Computed values

| crystal | space group | case | functional | remark | result | measured |
|---|---|---|---|---|---|---|
| As1 Cr4 P1 | P4/mmm | superlattice period 1 + 1 | r²SCAN | not the ground state; doubtful | Debye temperature (elastic) 439.4 K | - |
| C1 P1 Sn2 Ti4 | P-6m2 | superlattice period 2 + 2 | LDA | doubtful: it includes the strain energy of another functional's geometry | ΔH<sub>f</sub> -0.81 eV atom⁻¹ | - |
| AuCu3 | I4/mmm | - | GGA-PBEsol | - | ΔH<sub>f</sub> -0.05 eV atom⁻¹ | AuCu3 (Pm-3m): formation enthalpy -29 kJ/mol (320 K) |
| Cu5 Ni5 Ti2 | Pmmm | superlattice period 1 + 1 | r²SCAN | - | calculated bandgap 0.00 eV | - |